First-principles data

With DFT-r2SCAN, we obtain for cubic CaMg₂La (Fm3̄m, no. 225) a density of states within about 0.2 eV of the Fermi level of 0.858 states/eV per atom and a mean Fermi velocity of 3.859 10⁵ m/s. Calculations on tetragonal NbMnSb (P4/nmm, no. 129) with N12 yield a density of states within about 0.2 eV of the Fermi level of 0.915 states/eV per atom. With WC, we obtain for cubic KTlRuF₆ (F4̄3m, no. 216) (remark: doubtful: the average over energy may be far from the value at the Fermi level itself, and can even change the other way) a density of states within about 0.2 eV of the Fermi level of 0.868 states/eV per atom. Calculations on hexagonal UHg₂ (P6/mmm, no. 191) (biaxial ε∥ = +2.4%, (0001) plane) with DFT-PBEsol yield a density of states within about 0.2 eV of the Fermi level of 1.399 states/eV per atom, a mean Fermi velocity of 2.031 10⁵ m/s, a spin polarisation near the Fermi level of 61.31 %, a largest spin moment on one atom of 2.614 μB, an energy relative to the unstrained cell of 14.03 meV/atom and a mean in-plane stress, positive in tension of 4.136 GPa. With HLE17, we obtain for tetragonal Ti₂Mn₂VFeAl₂ (P4̄m2, no. 115) (remark: doubtful) a density of states within about 0.2 eV of the Fermi level of 0.641 states/eV per atom, a spin polarisation near the Fermi level of -31.68 % and a largest spin moment on one atom of 3.574 μB. Calculations on orthorhombic ZrMoWN₃ (Imm2, no. 44) with DFT-HSE06 yield a density of states within about 0.2 eV of the Fermi level of 0.346 states/eV per atom. Calculations on MnGe (P213) (spins parallel) with rMGGAC yield a density of states within about 0.2 eV of the Fermi level of 0.429 states/eV per atom, a spin polarisation near the Fermi level of -8.04 % and a largest spin moment on one atom of 2.777 μB. As measured, MnGe (B20 cubic, P213) has an ordered moment of 1.83 μB (for Mn, 10 K, neutron powder diffraction). Calculations on monoclinic Pt₂CuAl (P2/m, no. 10) (+2% [001] uniaxial strain, lateral dimensions fixed) with v2-sregTM yield a density of states within about 0.2 eV of the Fermi level of 0.481 states/eV per atom and a mean Fermi velocity of 5.113 10⁵ m/s.